Simulation summary

SrPt2Cu3 (P6/mmm) (on the lattice of SrPt2Au3) was studied in DFT (PBEsol), where its computed band gap E_g equals 0.0 eV.

Within HISS, Hg4BrCl5I2 (Fmm2) is found to have a computed band gap E_g of 2.4 eV.

Within AM05, B2PAs (P-4m2) is found to have a computed band gap E_g of 0.9 eV.

Within DFT-LDA, Ta4Cr (I4/m) is found to have a computed band gap E_g of 0.0 eV.

Within DFT (r2SCAN), Hg2AgAlS4 (I-42m) is found to have a computed band gap E_g of 0.9 eV.

Within r²SCAN+rVV10, orthorhombic SiS2 (+5.4% shear strain between [100] and [010]) is found to have a computed band gap E_g of 3.1 eV.

Within r²SCAN+SOC, Cd6S4TeSe (Cm) is found to have a computed band gap E_g of 1.3 eV.

Within DFT (r2SCAN), Zr2TiNi (P4/mmm) is found to have a computed band gap E_g of 0.0 eV.

Rb2CdF2I2 (I4/mmm) (-1.5% biaxial strain in the (001) plane) was studied in hybrid DFT (HSE06), where its computed band gap E_g equals 3.6 eV.

Ba2Sr2Ag4SbAs3 (Cm) was studied in HISS, where its computed band gap E_g equals 0.7 eV.

Within OFR2, TiVRhGa (F-43m) is found to have a computed band gap E_g of 0.0 eV.

Within hybrid DFT (HSE06), ScYN2 (P4/nmm) is found to have a computed band gap E_g of 1.0 eV.

Within DFT (r2SCAN), LaAuAs (P63/mmc) (on the lattice of LaPdAs) is found to have a computed band gap E_g of 0.0 eV.

Within hybrid DFT (HSE06), In2GeBr2I2 (C2/m) is found to have a computed band gap E_g of 1.6 eV.

Rb3LaBr6 (R-3) was studied in DFT (r2SCAN) (remark: doubtful: two programs disagree under PBEsol), where its computed band gap E_g equals 4.7 eV.

Within hybrid DFT (HSE06), Ga2AlBN4 (P-42m) (+1.5% shear strain between [100] and [001]) is found to have a computed band gap E_g of 4.3 eV.

Within hybrid DFT (HSE06), Ni2B (I4/mcm) (+2.4% uniaxial strain along [001]) is found to have a computed band gap E_g of 0.0 eV. In the lab, unstrained Ni2B (I4/mcm) shows a band gap of 0 eV (metallic, no gap).

Within mBEEF, Al2Sc3N5 (C2/m) is found to have a computed band gap E_g of 1.0 eV.

GeSi3 (P-4m2) was studied in hybrid DFT (HSE06), where its computed band gap E_g equals 1.0 eV.

Within B1WC, Ga2S3 (Imm2) (+1% biaxial strain in the (001) plane) is found to have a computed band gap E_g of 2.5 eV. Measurements on unstrained Ga2S3 (Cc) find a band gap of 3.2 eV.

Zn2HgSe2Te (Cm) (+2.25% shear strain between [100] and [010]) was studied in hybrid DFT (HSE06), where its computed band gap E_g equals 0.3 eV.

Within HSE12s, Nb5Cr (Cmmm) (-3.6% biaxial strain in the (010) plane) is found to have a computed band gap E_g of 0.0 eV.

Within PBEsol+D3(BJ), NaLiIn2Te4 (I-4) (+1.5% shear strain between [001] and [100]) is found to have a computed band gap E_g of 1.4 eV.

ZrRuCu2 (P4/mmm) was studied in AM05, where its computed band gap E_g equals 0.0 eV.

Within DD-PBE0, Rb6Te2SeS (P3) is found to have a computed band gap E_g of 3.4 eV.

Cs2SnCl2I2 (I4/mmm) was studied in hybrid DFT (HSE06), where its computed band gap E_g equals 2.2 eV. Experimentally, it has an optical gap of 2.62 eV.

Within hybrid DFT (HSE06), Cd3Sn2Se4Te (R3m) (on the lattice of Pb3Sn2Se4Te) is found to have a computed band gap E_g of 0.8 eV.

ZrAl2Ga (I4/mmm) was studied in MS1, where its computed band gap E_g equals 0.0 eV.

Within hybrid DFT (HSE06), MgScTi2N (P4/mmm) is found to have a computed band gap E_g of 0.0 eV.

CaCoOS (Cmc21) (+4.5% shear strain between [010] and [100]) was studied in PBEsol+U, where its computed band gap E_g equals 1.6 eV.

CuCd2InS4 (I-42m) was studied in mTASK, where its computed band gap E_g equals 1.4 eV.

Ga4AlSb5 (Imm2) was studied in r²SCAN0, where its computed band gap E_g equals 1.9 eV. Experiment gives Al0.2Ga0.8Sb (alloy, F-43m) a band gap of 0.94 eV (300 K, cast ingot, p-type 8.6e17 to 2.8e18 cm-3, optical).